First-principles data

We ran GGA-PBE on AlB2-type TiB2 and found that its average volume per atom is 8.6 Å³ per atom. As measured, it has a volume of 8.55 Å³/atom (diffraction).
We ran DFT-LDA on CdAg (Pm-3m) (-1.2% strain applied along the [111] axis) and found that its average volume per atom is 17.0 Å³ per atom. Measurements on unstrained CdAg (Pm-3m) find a volume of 18.46 Å³/atom (diffraction).
When KF (Fm-3m) is calculated with AM05, the average volume per atom is 19.3 Å³ per atom. Measurements on it find a volume of 19.11 Å³/atom (diffraction).
When KSnSb (P63mc) is calculated with GGA-PBEsol, the average volume per atom is 35.8 Å³ per atom. In the lab, KSnSb (P63mc) shows a volume of 35.89 Å³/atom (diffraction).
We ran GGA-PBEsol on hexagonal La2O3 (P-3m1) and found that its average volume per atom is 16.0 Å³ per atom. Measurements on La2O3 (Ia-3) find a volume of 18.62 Å³/atom (diffraction).
When zincblende HgTe is calculated with PBE+D3(BJ), the average volume per atom is 35.6 Å³ per atom. Measurements on HgTe (F-43m) find a volume of 33.70 Å³/atom (diffraction).
When K2O6BrCl (R3m) is calculated with GGA-PBEsol, the average volume per atom is 16.5 Å³ per atom.
When TiHf2C2N (P3m1) is calculated with GGA-PBE, the average volume per atom is 11.6 Å³ per atom.
We ran optB88-vdW on In (Cmce) and found that its average volume per atom is 30.4 Å³ per atom. Measurements on In (I4/mmm) find a volume of 26.14 Å³/atom (diffraction).
When Al2AsP (R-3m) is calculated with r2SCAN meta-GGA, the average volume per atom is 17.1 Å³ per atom.
When ZnSe (at 2 GPa) is calculated with r2SCAN+D3(BJ), the average volume per atom is 21.8 Å³ per atom. Measurements on ZnSe (F-43m) at ambient pressure find a volume of 22.55 Å³/atom (diffraction).
We ran SCAN on hexagonal LiO (P6_3/mmc) and found that its average volume per atom is 7.9 Å³ per atom. In the lab, LiO (P63/mmc) shows a volume of 8.47 Å³/atom (diffraction).